| crystal | symmetry | system | theory | remark | result | experiment |
|---|---|---|---|---|---|---|
| ordered In0.5Al1.5O3 | R3 | +0.75% biaxial strain in the (10-10) plane | DFT (PBEsol) | - | electron effective mass 0.35 m_0 | - |
| Ag2Al5IrRu | Pmm2 | - | DFT (PBE) | - | net spin moment 0.09 μB/atom | - |
| quartz (O2Si) | P3121 | - | BKS (force field) | - | average volume per atom 12.7 A^3/atom | volume = 12.56 Å³/atom (diffraction) |
| ordered Cd0.5Hg0.5Te | R3m | - | PET-OMat-S (machine-learned potential) | - | bulk modulus 33 GPa | - |
| In7PAs6 | R3 | - | GFN1-xTB (tight binding) | - | elastic tensor component C44 11.96 GPa; polycrystalline Poisson's ratio ν (Hill average) 0.385; estimated Vickers hardness (empirical correlation) 2.051 GPa; longitudinal wave speed cL in a polycrystal 3.646 km s⁻¹; transverse acoustic velocity vT in polycrystalline form 1.576 km s⁻¹; elastic-constant Debye temperature TD 174.9 K | - |
| Ba2O6SnTi | P4mm | - | DFT (PBEsol) | - | cell parameter a 5.717 Å; unit-cell edge length c 4.135 Å; theoretical density 6.601 g/cm³; average nearest-neighbor distance 2.136 Å; minimum distance from O to its nearest neighbors 1.819 Å; distance from O to its farthest first-shell neighbor 2.078 Å | - |
| MoS2Se2V | P3m1 | - | PBE+D3(BJ) | - | calculated band gap Eg 0.00 eV | - |
| Ge2HfO6Sn | P4/mmm | - | r2SCAN+rVV10 | without LO-TO splitting | maximum zone-center phonon frequency (no LO-TO splitting) 832 cm-1 | - |
| ordered SrHf0.5Zr0.5O3 | P4/mbm | +1.2% biaxial strain in the (001) plane | HSE06@PBE | - | calculated smallest direct gap 5.621 eV | - |
| CuGaSe2 | P4/mmm | -1.5% uniaxial strain along [001] | DFT (PBEsol) | - | average volume per atom 17.6 A^3/atom | unstrained CuGaSe2 (I-42d): volume = 21.76 Å³/atom (293 K, diffraction) |
| Ga2CS | P3m1 | +3.6% biaxial strain in the (10-10) plane | HSE06@PBE | - | calculated band gap Eg 1.69 eV | - |
| Al2SeS | - | sheet | DFT (PBE) | - | calculated band gap Eg 2.14 eV | - |